Task: estimate the PBEsol result for CaPd$_{5}$Te$_{2}$ (I4/mmm, no. 139).
Answer: bulk modulus 61 GPa

Q: What does r²SCAN give for NaTi$_{2}$N$_{3}$ (Cmc2$_{1}$, no. 36)?
A: The mean atomic volume is 13 Å^3/atom.

Q: What does r2SCAN+rVV10, with faces that a learned potential relaxed and DFT didn't give for CsY$_{2}$Zr$_{3}$N$_{6}$ (P-3m1, no. 164) (face: (0 1 4))?
A: The formation energy of a 5 nm nanoparticle from MLIP-relaxed slabs (no DFT relaxation) is -1.672 eV atom⁻¹.

Q: What does r2SCANh give for Cu$_{16}$ZnGa$_{15}$Se$_{16}$S$_{15}$I (P1, no. 1)?
A: The computed band gap E$_{g}$ is 1.6 eV.

Q: What does r2SCAN+U give for CuAl$_{3}$O$_{6}$ (C2, no. 5)?
A: The largest atomic magnetic moment is 0.99 μB, the saturation magnetization is 0.00 T and the lowest energy among non-FM spin configurations, referenced to FM is -24 meV per magnetic atom.

Task: estimate the r²SCAN result for SrZnO$_{2}$ (P3$_{1}$21, no. 152).
Answer: theoretical density 5.06 g cm⁻³, energy relative to competing phases 27 meV per atom and atomization energy per atom 4.53 eV atom⁻¹

Task: estimate the HSE06 result for LiMgVO$_{4}$ (Cmcm, no. 63).
Answer: computed lowest direct bandgap 5.20 eV
Experimentally, it has a band gap of 3.43 eV (powder, UV-Vis diffuse reflectance).

Task: estimate the LDA result for OsGe$_{2}$ (C2/m, no. 12).
Answer: total magnetic moment per atom 0.0 Bohr magnetons per atom

Task: estimate the r²SCAN result for LuTiN$_{2}$ (R-3m, no. 166).
Answer: mean atomic volume 11 Å^3/atom

Q: What does LDA give for LuCu$_{4}$Ag (F-43m, no. 216)?
A: The theoretical density is 10.95 g cm⁻³ and the electronic density of states at the Fermi level N(E$_{F}$) is 0.53 per eV per atom.

Task: estimate the r²SCAN result for the (001) face of AgScHfSe$_{4}$ (Pm, no. 6) (remark: may be polar).
Answer: surface energy 0.4 J/m2

Task: estimate the HSE06 result for Ba$_{16}$HgPt$_{7}$O$_{24}$ (P2/m, no. 10) (non-spin-polarized).
Answer: computed band gap E$_{g}$ 1.3 eV